Calculated properties

## Ta2NbWO8 (Pmmm)
PBE results
density of states within about 0.4 eV of the Fermi energy: 0.430 states/eV per atom

## Fe3Co2Pt (P4/mmm)
PBE results
elastic stiffness coefficient c13: 170.2 GPa
elastic stiffness coefficient c33: 258.1 GPa
elastic stiffness coefficient c44: 114.3 GPa
highest spin moment of any atom: 2.863 Bohr magnetons
ν_VRH: 0.312
longitudinal sound velocity v_l (polycrystalline): 5.298 km/s

## zinc telluride (I-4m2), under +1.5% of biaxial strain in the (001) plane
PBEsol results
lattice parameter a: 4.356 angstrom
c lattice constant: 5.933 angstrom

## LaOBiSe2, ultrathin sheet
PBE results
directional harmonic mean hole mass ⟨1/m_h*⟩⁻¹: 0.143 m0

## B19 TiPt (Pmma), (100) surface, 4.6 Å film
PBEsol results
remark: doubtful: it includes the strain energy of another functional's geometry
specific surface energy: 2.06 J/m2

## CoNiSi4 (R-3m), (11-20) face, 3.8 Å film
PBE results
remark: doubtful: it includes the strain energy of another functional's geometry
specific surface energy: 1.43 J/m2

## SrCaPBr (P4/mmm), (110) face, 12.3 Å film
revPBE+D3 results
remark: doubtful: it includes the strain energy of another functional's geometry
specific surface energy: 0.44 J/m2

## ordered Ga0.25Al0.75As (Cm), (010) face, 9.9 Å film
LDA results
calculated minimum direct band gap: 1.607 eV
experimental value: bulk Ga0.25Al0.75As (alloy, F-43m): smallest direct gap 2.42 eV (300 K, Schottky barrier photoresponse)

## ordered Sn0.5Ge0.5 (Fmmm), (100) face, 11.0 Å film
PBE results
specific surface energy: 0.39 J/m2

## α-ditantalum carbide (P-3m1)
PBEsol results
lattice parameter a: 3.098 angstrom
c lattice constant: 4.924 angstrom
experimental value: a = 3.103, c = 4.938 Å (experimental value quoted from Bowman)

## ordered In0.5Al0.5N (P3m1), (11-20) face, 8.3 Å film
PBEsol+D3 results
electron affinity χ: 4.25 eV

## HfZrN2 (P-6m2), (11-20) surface, 6.3 Å film
r2SCAN results
E_vac − E_F: 3.92 eV